{"compound": "Na3Ba3As2Bi", "space_group": "P-62m, No. 189", "method": "optPBE-vdW", "theoretical band gap [eV]": 0.8}
{"compound": "Ir3Rh", "space_group": "Pm-3m", "system": "(111) surface, 17.6 Å film", "method": "LDA", "vacuum work function [eV]": 5.7}
{"compound": "Au5AgSi", "space_group": "P4/mmm", "system": "neutral Si vacancy, 28-atom cell", "method": "TM", "DOS within ~0.4 eV of EF [states/eV per atom]": 0.294}
{"compound": "indium(III) bromide (InBr3)", "space_group": "C2/m, No. 12", "method": "BEEF-vdW", "mean atomic volume [Å^3/atom]": 35, "lab value": "volume = 30.33 Å³/atom (diffraction)"}
{"compound": "K2NbCl2Br4", "space_group": "C2/m, No. 12", "system": "(001) surface plane, 17.7 Å film", "method": "PBEsol", "remark": "doubtful: the cell may not be fully relaxed", "surface energy σ [J/m²]": 0.1}
{"compound": "Y3Sc3AsS5", "space_group": "Cm", "method": "PET-MAD-S 1.6 (machine-learned potential)", "compression modulus [GPa]": 90}
{"compound": "Pb4AsI5", "space_group": "C2/m, No. 12", "system": "(100) surface plane, 9.6 Å film", "method": "HSE06", "theoretical smallest direct gap [eV]": 1.405}
{"compound": "lead tin sulfide Pb4SnS5", "space_group": "C2/m, No. 12", "system": "(010) surface plane, 8.3 Å film", "method": "LDA", "remark": "doubtful: it includes the strain energy of another functional's geometry", "surface energy σ [J/m²]": 0.4}
{"compound": "intermetallic Ag2Ga3Al6", "space_group": "R-3m, No. 166", "system": "neutral Ga antisite on the Ag site, 44-atom cell", "method": "r2SCAN", "mean radial shift ⟨Δr⟩ of the defect's first neighbours (negative if inward) [Å]": 0.004, "maximum displacement of a host atom from its unrelaxed position [Å]": 0.027}
{"compound": "potassium praseodymium sulfide KPrS2", "space_group": "R-3m, No. 166", "method": "PBEsol", "lattice constant a [Å]": 4.138, "unit-cell parameter c [Å]": 21.68, "lab value": "a = 4.185, c = 21.75 Å (α-NaFeO2 type, X-ray diffraction)"}
{"compound": "Hf3RuZn2", "space_group": "P4/mmm", "method": "MACE-MPA-0 (machine-learned potential)", "lowest optical-branch frequency at the BZ center (negative for an imaginary mode) [cm-1]": 54.88}
{"compound": "palladium aluminum germanide PdAl6Ge2", "space_group": "P31m, No. 157", "system": "neutral Ge vacancy defect, 27-atom cell, from the pure elements", "method": "PBEsol", "defect formation enthalpy ΔHf [eV]": 0.7}
{"compound": "Sc4CNSe2", "space_group": "P2/m, No. 10", "system": "Ta-for-Sc substitution (next to 2 C and 1 N), 1 in 16", "method": "PET-OMat-S (machine-learned potential)", "energy of substitution [eV]": 1.3}
{"compound": "intermetallic ScIrCoIn", "space_group": "F-43m, No. 216", "system": "Y-for-Sc substitution, 1 in 8", "method": "vdW-DF3-opt2", "DOS within ~0.4 eV of EF [states/eV per atom]": 0.450}
{"compound": "intermetallic Au5Cu4", "space_group": "I4/mmm, No. 139", "method": "SevenNet-0 (machine-learned potential)", "remark": "without LO-TO splitting", "top zone-centre optical mode [cm-1]": 155}
{"compound": "K2HF", "space_group": "P4/mmm, No. 123", "system": "Ba-for-K substitution (next to 4 F and 2 H), 1 in 16", "method": "HSE06", "remark": "doubtful", "total magnetic moment per cell [μB]": 0.999}